Simulation summary

Compound & Symmetry & Case & lab value & Method & Remark & Result \\
\hline
Sr3BSbO3 & P63/mmc & - & - & PET-OMat-S (machine-learned potential) & - & bulk elastic modulus 52 GPa \\
Cd3ZnO4 & P-43m & -1% biaxial strain in the (110) plane & - & HSE06 & - & volume per atom 15 Å^3/atom \\
Nb1 O4 Y1 & P2/c & +2.4% uniaxial strain along [100] & unstrained Nb1 O4 Y1 (M fergusonite (monoclinic), C2/c): highest zone-centre phonon 815 cm⁻¹ (powder, Raman-active modes only, Raman spectroscopy) & SOGGA & without LO-TO splitting & top zone-centre optical mode 787 cm^-1 \\
O3 Sr1 Ti1 & R-3 & - & O3 Sr1 Ti1 (cubic perovskite, Pm-3m): electronic permittivity 5.1 (single crystal, ellipsometry), refractive index 2.38 (at 633 nm, 298 K); O3 Sr1 Ti1 (phase not stated): size of the birefringence 0.0024 (single crystal, fully 18O-substituted, approximate low-temperature maximum, under 1.40 kV/cm along [110], rotating analyzer) & r²SCAN+D3(BJ)-ATM & - & average high-frequency dielectric constant 4.303; n_avg (long-wavelength limit, mean over directions) 2.074; Δn (ne − no) -0.199 \\
Ca1 S3 Sn2 & I4/mmm & - & - & PBEsol & - & volume per atom 23 Å^3/atom \\
Ca1 O5 Pb1 Zr1 & P-1 & - & - & r²SCAN+rVV10 & doubtful: it includes the strain energy of another functional's geometry & formation energy -2.6 eV atom⁻¹ \\
Al2 Cr1 Ga2 & Fmmm & - & - & SCAN & - & volume per atom 18 Å^3/atom \\
TiAuZnGa & Pmmm & - & - & HSE12s & - & average DOS within approximately ±0.2 eV of the Fermi level 0.446 states/eV per atom; average Fermi velocity 5.570 10⁵ m/s \\